Calculated properties

revTPSS predicts that Ba5In4Te4S7 (space group Imm2) has a computed min. direct gap of 1.38 eV. In the lab, Ba5In4Te4S7 (Imm2) shows a band gap of 2.13 eV (optical absorption edge).
HSE06 predicts that monoclinic CaFeSi2O6 (space group #15) has a computed band-gap energy of 3.5 eV.
RPBE predicts that orthorhombic CsErZnTe3 (space group #63) has an E_f of -1.1 eV per atom.
HSE06 predicts that orthorhombic disodium metasilicate (space group #36) has a lattice parameter along the a axis of 10.530 Å, a cell parameter along the b axis of 6.089 Å and a lattice parameter c of 4.819 Å. Measurements on Na2SiO3 (Cmc21) find a = 10.43, b = 6.02, c = 4.81 Å (diffraction, on the paper's own axes).
HSE06+D3 predicts that LiSrAl3N4 (space group P-1) has a cell volume per atom of 11 Å³/atom.
BLYP gives RbCaF3 (space group Pm-3m) an E_f of -3.6 eV per atom.
LAK gives SiP2O7 (space group Pa-3) a cell volume per atom of 11 Å³/atom. In experiments on SiP2O7 (P21/c), the volume is 11.01 Å³/atom (diffraction).
r2SCAN gives monoclinic bismuth iron molybdate a lattice parameter along the a axis of 16.935 Å, a cell parameter along the b axis of 11.666 Å, a lattice parameter c of 5.282 Å and a β of 107.51 degrees.